When hexagonal Ag1 Mn1 O2 (space group P6$_{3}$/mmc) (using the AgCoO$_{2}$ cell parameters) is calculated with DFT (PBE), the net magnetic moment μ is 0.54 μB/atom.
We ran r2SCAN meta-GGA on CsCl-type HgMn (ε_[001] = +1%, uniaxial) and found that its net magnetic moment μ is 0.00 μB/atom.
When Mn4Te3Se (space group R-3m) (-0.75% uniaxial strain along [0001]) is calculated with DFT (PBEsol), the net magnetic moment μ is 0.00 μB/atom.
We ran DFT (PBE) on MnCoPt6 (space group P4mm) and found that its net magnetic moment μ is 0.00 μB/atom.
We ran DFT (PBEsol) on Cu2ZnSnO4 (space group P-3m1) (+0.75% biaxial strain in the (0001) plane) (remark: doubtful) and found that its net magnetic moment μ is 0.07 μB/atom.
We ran AM05 on orthorhombic Co2 Fe1 Sn3 (space group Cmmm) and found that its net magnetic moment μ is 0.26 μB/atom.
We ran DFT (PBE) on Co3Pd5Ni2 (space group P3m1) (at 7.5 GPa) and found that its net magnetic moment μ is 0.84 μB/atom.
When trigonal Na1 S2 V1 (space group P$\bar{3}$m1) is calculated with DFT (PBE), the net magnetic moment μ is 0.50 μB/atom.
When cubic Cr1 O4 Pd2 (space group Fd$\bar{3}$m) is calculated with r2SCAN meta-GGA, the net magnetic moment μ is 0.00 μB/atom.
When monoclinic Co3 Li1 O6 (space group C2/m) (+1% equibiaxial strain in (001)) is calculated with vdW-DF-C09, the net magnetic moment μ is 0.20 μB/atom.
We ran r2SCAN meta-GGA on trigonal Fe1 Pd1 Pt1 (space group P3m1) (remark: not the ground state) and found that its net magnetic moment μ is 1.27 μB/atom.
When fcc Co (starting from cubic close packing) is calculated with DFT-LDA, the net magnetic moment μ is 1.57 μB/atom. Experiment gives it a saturation moment per atom of 1.75 μB (fcc, 0 K).
When CsKMnF6 (space group F-43m) (on the lattice of CsRbMnF6) is calculated with PBEsol+U, the net magnetic moment μ is 0.33 μB/atom.
When tetragonal Mn1 O4 Os1 Sr1 (space group I4mm) is calculated with DFT (PBE), the net magnetic moment μ is 0.70 μB/atom.
We ran DFT-LDA on LiMgPdSn-type MnFeCoSi and found that its net magnetic moment μ is 0.90 μB/atom. As measured, MnFeCoSi (F-43m) has a saturation moment per atom of 1.012 μB (5 K, SQUID magnetometry).
We ran DFT (PBE) on tetragonal Fe1 O2 Si1 Sr1 (space group P4/mmm) and found that its net magnetic moment μ is 0.51 μB/atom.
We ran PBE+U on monoclinic Co2 Mo1 O8 W1 (space group C2/m) and found that its net magnetic moment μ is 0.50 μB/atom.
We ran PBE+D3(BJ) on trigonal Re1 S4 V1 (space group P$\bar{3}$m1) ((0001) plane strained biaxially by +1.5%, remaining dimensions unchanged) and found that its net magnetic moment μ is 0.12 μB/atom.
We ran DFT-LDA on orthorhombic Co2 Fe3 Mn1 Ni2 (space group Fmmm) (+1% equibiaxial strain in (001)) and found that its net magnetic moment μ is 2.01 μB/atom.
When tetragonal Ce2 Fe1 Ru1 Si2 (space group P$\bar{4}$m2) is calculated with DFT (PBEsol), the net magnetic moment μ is 0.09 μB/atom.
We ran r2SCAN meta-GGA on tetragonal C2 Mn6 Pt1 Ru1 (space group P4/mmm) and found that its net magnetic moment μ is 1.53 μB/atom.
We ran HSE03 on rhombohedral FeF$_{3}$ and found that its net magnetic moment μ is 0.00 μB/atom.
We ran DFT (PBEsol) on cubic F7 Fe1 Li4 (space group F$\bar{4}$3m) and found that its net magnetic moment μ is 0.42 μB/atom.
We ran PW91 on tetragonal B4 Co1 Fe1 Mo4 (space group P4/m) (+1% equibiaxial strain in (110)) and found that its net magnetic moment μ is 0.20 μB/atom.
We ran DFT (PBEsol) on tetragonal As2 Co2 Sr1 (space group I4/mmm) and found that its net magnetic moment μ is 0.16 μB/atom.
We ran LDA (VWN) on hexagonal Cu1 Ni1 Pt2 (space group P$\bar{6}$m2) and found that its net magnetic moment μ is 0.26 μB/atom.
We ran DFT (PBE) on orthorhombic Mo1 Nb1 O5 (space group Amm2) (+2% equibiaxial strain in (010)) (remark: doubtful) and found that its net magnetic moment μ is 0.00 μB/atom.
We ran DFT (PBE) on monoclinic Co2 In1 Sn1 (space group P2$_{1}$) (4 GPa) and found that its net magnetic moment μ is 0.29 μB/atom.
We ran DFT (PBE) on orthorhombic Fe4 Ge7 Sn1 (space group Amm2) (+2% equibiaxial strain in (100)) and found that its net magnetic moment μ is 0.42 μB/atom.
We ran DFT (PBE) on cubic As6 Ge2 Ni3 Si3 (space group I$\bar{4}$3m) and found that its net magnetic moment μ is 0.00 μB/atom.
When monoclinic Bi1 Ca3 Ni1 O6 (space group C2/c) is calculated with r2SCAN meta-GGA, the net magnetic moment μ is 0.09 μB/atom.
When hexagonal Co4 Nb1 Ta1 (space group P$\bar{6}$m2) (-2.4% equibiaxial strain in (0001)) is calculated with DFT (PBE), the net magnetic moment μ is 0.00 μB/atom.